Calculated properties

PbB2O4 in Pbcn by r2SCAN => volume 13 Å³/atom
SrPtO3 in R-3 by r2SCAN => volume 14 Å³/atom
RhIrB2 in Pmma by r2SCAN => volume 11 Å³/atom
Mo2O3 in Pbcn by r2SCAN+U => volume 12 Å³/atom
Fe9Ge2As in P63/mmc by r2SCAN => volume 12 Å³/atom
Hf2Sb in I4/mmm by PBEsol => volume 21 Å³/atom
ZnAl2S4 in Fd-3m by r2SCAN => volume 18 Å³/atom [experimental value: volume 17.88 Å³/atom (diffraction)]
Ag32IrO16N15S8 in P1 by r2SCANh => volume 15 Å³/atom
Zr4TiC5 in C2/m by r2SCAN => volume 13 Å³/atom
Tb8CrTe13Cl in Cmc2_1 by r2SCAN => volume 29 Å³/atom [experimental value: volume 28.20 Å³/atom (153 K, diffraction)]
HfGe in I4_1/amd by r2SCAN => volume 18 Å³/atom
Th2HgTe in Fm-3m by r2SCAN+rVV10 => volume 28 Å³/atom
BiNb18Sb10Te31 in P3m1 by r2SCAN+rVV10 => volume 24 Å³/atom
Rb2La2S3 in R-3m by r2SCAN+rVV10 => volume 34 Å³/atom
Mg2As2O7 in P2_1/c by r2SCAN => volume 11 Å³/atom [experimental value: Mg2As2O7 (C2/m): volume 11.77 Å³/atom (diffraction)]
Ge in C2/m by r2SCAN+rVV10 => volume 23 Å³/atom [experimental value: Ge (Fd-3m): volume 22.63 Å³/atom (diffraction)]
Be4HfN4 in R3m by r2SCAN => volume 8 Å³/atom
ZrSe3 in P2_1/m by optB86b-vdW => volume 24 Å³/atom [experimental value: volume 23.89 Å³/atom (diffraction)]
Ti6W3Re3C12H in P-62m, no spin by r2SCAN => volume 10 Å³/atom
Mn5Co2N in Cmmm by r2SCAN => volume 12 Å³/atom
LaCl2F in I4/m by r2SCAN+rVV10 => volume 24 Å³/atom
CaYMnNbO6 in Pc by r2SCAN => volume 12 Å³/atom
AcAs in Fm-3m, no spin by r2SCAN => volume 33 Å³/atom
Pb16PtZr16O47 in P1 by HSE06 => volume 15 Å³/atom
Bi7CuNi3AsO24 in Cmme by r2SCAN+U => volume 12 Å³/atom
GaAl5Sb6 in P31m by r2SCAN+rVV10 => volume 29 Å³/atom
Hf2TaWC4 in P6_3/mmc by PBEsol => volume 11 Å³/atom
Ni3Sn in Fm-3m by r2SCAN => volume 13 Å³/atom [experimental value: volume 13.37 Å³/atom (diffraction)]
Nb2WMo2O14 in Cm by r2SCAN+rVV10 => volume 13 Å³/atom
Mg4PoSe3 in P-6m2 by r2SCAN+rVV10 => volume 22 Å³/atom
Rb2CuZn2Ga2AlS8 in Cc by r2SCAN => volume 23 Å³/atom
CrMoO6 in P-1 by r2SCAN+rVV10 => volume 12 Å³/atom